Calculated properties

AlB3As4 (space group Imm2) was studied in GFN1-xTB (tight binding) (remark: doubtful: it relaxed to a cell whose proportions differ from the given one's by over 8%), where its mean atomic volume equals 16.6 Å³/atom.
Ca6SnBiN2 (space group Fm-3m) was studied in r2SCAN (remark: without LO-TO splitting), where its ω_max(Γ) equals 397 cm^-1.
WMo2 (space group #164) was studied in PET-MAD-S 1.6 (machine-learned potential), where its mean atomic volume equals 15.9 Å³/atom.
Within PBEsol, FeAsS (space group P21/c) (-2% biaxial strain in the (100) plane) (remark: doubtful) is found to have an E_strain of 16.53 meV per atom.
Within r2SCAN, D019 MoRh3 (space group #194) (remark: doubtful: it includes the strain energy of another functional's geometry) is found to have a formation energy of -0.26 eV per atom.
vanadium dioxide(R) (spins ferromagnetic) was studied in PBE, where its mean atomic volume equals 10.0 Å³/atom. Measurements on VO2 (P42/mnm) find a volume of 9.77 Å³/atom (diffraction).
Within PBE, CdZn2O3 (space group Imm2) (+0.75% biaxial strain in the (100) plane) (remark: doubtful: the gap is so narrow that the bands may be crossed or inverted) is found to have a calculated minimum direct band gap of 0.124 eV.
Within PET-OMat-S (machine-learned potential), Pb2HgTe3 (space group Immm) is found to have a mean atomic volume of 33.3 Å³/atom.